With r2SCAN meta-GGA, we obtain for Co<sub>3</sub>Pt<sub>4</sub> (R-3m, No. 166) a mean atomic volume of 13.7 Å³ per atom.

With r2SCAN+rVV10, we obtain for Zn<sub>3</sub>As<sub>2</sub> (P-3m1, No. 164) a mean atomic volume of 18.1 Å³ per atom. In experiments on Zn3As2 (Pn-3m), the volume is 19.61 Å³/atom (diffraction).

Calculations on Ni(NO<sub>3</sub>)<sub>2</sub> (P3<sub>2</sub>21, No. 154) with r2SCAN+U+rVV10 yield a mean atomic volume of 16.9 Å³ per atom. Experimentally, Ni(NO3)2 (Pa-3) has a volume of 10.85 Å³/atom (diffraction).

With r2SCAN meta-GGA, we obtain for HoSe<sub>2</sub> (P4/nmm, No. 129) a mean atomic volume of 22.5 Å³ per atom.